{"compound": "SnCdSe2", "space_group": "P-4m2", "method": "PBEsol", "lowest optical phonon at the zone centre (negative if imaginary) [cm⁻¹]": -43.16}
{"compound": "Ta2AlC MAX phase", "space_group": "P63/mmc", "method": "LDA", "volume [Å³ per atom]": 13.8}
{"compound": "intermetallic NbAl3", "space_group": "No. 123", "method": "HSE06", "density of states within about 0.2 eV of the Fermi level [states/eV per atom]": 0.329, "mean Fermi velocity [10⁵ m/s]": 7.220}
{"compound": "mercury chromium fluoride (HgCrF6)", "space_group": "No. 148", "method": "LDA+SOC", "magnetic moment [μB per atom]": 0.25}
{"compound": "ZnSiN2", "space_group": "I-42d", "system": "-1.2% biaxial strain in the (001) plane", "method": "PBEsol", "lowest optical phonon at the zone centre (negative if imaginary) [cm⁻¹]": 178.9, "mean electronic relative permittivity": 5.206, "mean lattice thermal conductivity at 300 K [W/(m K)]": 60.74, "lattice thermal conductivity across the c axis at 300 K [W/(m K)]": 59.46, "lattice thermal conductivity along the c axis at 300 K [W/(m K)]": 63.30, "mean lattice thermal conductivity at 300 K with a single isotope of each element [W/(m K)]": 64.39}
{"compound": "InAl2NAs2", "space_group": "No. 119", "system": "+1% biaxial strain parallel to (001)", "method": "MS2", "energy relative to the unstrained cell [meV/atom]": 1.521, "mean in-plane stress, positive in tension [GPa]": 1.326}
{"compound": "lanthanum hafnium zirconium oxide (La2HfZrO7)", "space_group": "No. 8", "method": "HSE06", "calculated smallest direct gap [eV]": 5.790}
{"compound": "Ba2BiSbO6", "space_group": "R-3", "method": "r2SCAN", "static dielectric constant": 30.7}
{"compound": "Sr2MnCdO2Se2", "space_group": "No. 8", "method": "HSE06", "formation energy [eV per atom]": -1.90}
{"compound": "tetragonal SrC2", "system": "+2.4% biaxial strain parallel to (110)", "method": "HSE06", "lattice constant a [Å]": 4.142, "lattice constant c [Å]": 6.957, "density [g/cm³]": 3.108, "mean distance to the nearest neighbour [Å]": 1.787, "shortest distance from C to its first shell of neighbours [Å]": 1.255, "longest distance from C to its first shell of neighbours [Å]": 1.255, "experiment": "unstrained SrC2 (I4/mmm): density = 3.19 g/cm³ (pycnometry); unstrained SrC2 (tetragonal, I4/mmm): a = 4.11, c = 6.68 Å"}
{"compound": "niobium molybdenum sulfide (Nb3MoS8)", "space_group": "No. 160", "method": "r2SCAN", "density of states within about 0.4 eV of the Fermi level [states/eV per atom]": 0.592}
{"compound": "Zr8CN", "space_group": "Fm-3m", "method": "HSE06", "formation energy [eV per atom]": -0.53}
{"compound": "strontium tin telluride (SrSnTe2)", "space_group": "No. 166", "method": "HSE06", "calculated smallest direct gap [eV]": 1.680}
{"compound": "magnesium hafnium oxide (MgHfO3)", "space_group": "No. 148", "method": "PET-OMat-S (machine-learned potential)", "shear modulus (Hill average) [GPa]": 74.09, "Young's modulus (Hill average) [GPa]": 189.8, "elastic constant C11 [GPa]": 283.1, "elastic constant C12 [GPa]": 127.7, "elastic constant C13 [GPa]": 72.62, "elastic constant C33 [GPa]": 213.8}
{"compound": "intermetallic MgTiIrGa", "space_group": "No. 216", "method": "vdW-DF3-opt1", "formation energy [eV per atom]": -0.57}
{"compound": "ScPtAgIn", "space_group": "F-43m", "method": "MACE-MPA-0 (machine-learned potential)", "volume [Å³ per atom]": 18.7}
{"compound": "potassium silver zirconium selenide (KAg3ZrSe4)", "space_group": "No. 215", "method": "LDA", "remark": "without LO-TO splitting", "highest zone-center phonon [cm⁻¹]": 296}
{"compound": "platinum nickel silicide (PtNiSi)", "space_group": "No. 131", "method": "GAM", "volume [Å³ per atom]": 14.1}
{"compound": "zinc-blende GaSb", "space_group": "No. 216", "method": "HSE06", "calculated band gap [eV]": 0.82, "experiment": "band gap = 0.68 eV (sphalerite, 298 K)"}
{"compound": "cesium rubidium gold phosphide (Cs3RbAu2P2)", "space_group": "No. 6", "system": "-3% biaxial strain parallel to (001)", "method": "PBEsol", "lowest optical phonon at the zone centre (negative if imaginary) [cm⁻¹]": 40.53}
{"compound": "Heusler HfPd2Sn", "space_group": "No. 225", "system": "-0.8% biaxial strain parallel to (001)", "method": "PBEsol", "density of states within about 0.2 eV of the Fermi level [states/eV per atom]": 0.402, "mean Fermi velocity [10⁵ m/s]": 5.211, "energy relative to the unstrained cell [meV/atom]": -0.313, "mean in-plane stress, positive in tension [GPa]": 0.295}
{"compound": "Sc2AsPSe8", "space_group": "No. 5", "method": "HSE06+D3(BJ)", "calculated band gap [eV]": 1.14}
{"compound": "RuRh4Al5", "space_group": "P4/mmm", "method": "MACE-MPA-0 (machine-learned potential)", "shear modulus (Hill average) [GPa]": 117.6, "Young's modulus (Hill average) [GPa]": 295.8, "elastic constant C11 [GPa]": 350.6, "elastic constant C12 [GPa]": 130.8, "elastic constant C13 [GPa]": 126.3, "elastic constant C33 [GPa]": 361.1}
{"compound": "n = 3 Ruddlesden–Popper Sr4Ti3O10", "system": "-0.5% biaxial strain parallel to (001)", "method": "r2SCAN", "lowest optical phonon at the zone centre (negative if imaginary) [cm⁻¹]": 73.48, "mean electronic relative permittivity": 5.096, "long-wavelength refractive index (mean over directions)": 2.257, "birefringence (extraordinary less ordinary index)": -0.045, "experiment": "unstrained Sr4Ti3O10 (I4/mmm): electronic permittivity = 4.7 (powder, infrared reflectivity fit)"}
{"compound": "Ba4AsP", "space_group": "No. 123", "method": "GAM", "formation energy [eV per atom]": -0.46}
{"compound": "tantalum telluride (TaTe4)", "space_group": "No. 124", "system": "+0.8% [001] uniaxial strain", "method": "r2SCAN", "lowest optical phonon at the zone centre (negative if imaginary) [cm⁻¹]": 40.04}
{"compound": "barium iron carbide (BaFe2C2)", "space_group": "No. 139", "system": "-1.5% biaxial strain parallel to (001)", "method": "r2SCAN", "calculated band gap [eV]": 0.00}
{"compound": "BaBeAsH", "space_group": "P3m1", "method": "PBEsol", "bulk modulus [GPa]": 59}
{"compound": "intermetallic CaYCu2Ga4", "space_group": "No. 38", "method": "PET-OMat-S (machine-learned potential)", "remark": "without LO-TO splitting", "highest zone-center phonon [cm⁻¹]": 214}
{"compound": "monoclinic wolframite ScNbO4", "system": "biaxially strained by +3% in the (001) plane, cell otherwise fixed", "method": "HSE06", "calculated band gap [eV]": 4.97, "experiment": "unstrained ScNbO4 (monoclinic wolframite-type, P2/c): band gap = 4.8 eV (powder, UV-vis diffuse reflectance)"}
{"compound": "C15 TaV2", "space_group": "Fd-3m", "system": "+1.6% biaxial strain in the (111) plane, other dimensions held", "method": "HSE06", "lowest optical phonon at the zone centre (negative if imaginary) [cm⁻¹]": -86.32}
{"compound": "strontium oxide (SrO2)", "space_group": "No. 71", "method": "HISS", "volume [Å³ per atom]": 15.0, "experiment": "SrO2 (I4/mmm): volume = 13.76 Å³/atom (diffraction)"}